- cubic cesium lead chloride, biaxial ε_∥ = -0.5%, (001) plane: DFT-PBEsol volume 35.1 Å³ per atom [measured: unstrained CsPbCl3 (Pm-3m): volume = 35.22 Å³/atom (diffraction)]
- Ba2BiO9ScTi2 (space group Cmmm): optB88-vdW (remark: doubtful) hole mass (harmonic mean over directions) 1.338 m_e
- layered lithium cobalt oxide (space group R-3m): GW (G0W0 from PBE) calculated smallest direct gap 2.098 eV
- B2Cd2O7Si (space group P-42_1m): SCAN mean electron mass 0.40 electron masses
- Al2Co (space group I4/mmm), in the unit cell of RuAl2: HISS largest spin moment on one atom 1.427 μB
- hcp Mg (space group P63/mmc): EAM (force field) volume 22.8 Å³ per atom [measured: volume = 23.79 Å³/atom (diffraction)]
- CsLi2Cl3 (space group P-4m2): DFT-r2SCAN bulk modulus 23 GPa
- BiCuOTe (space group P4/nmm): DFT (LDA) (remark: doubtful: it includes the strain energy of another functional's geometry) energy of formation -0.69 eV per atom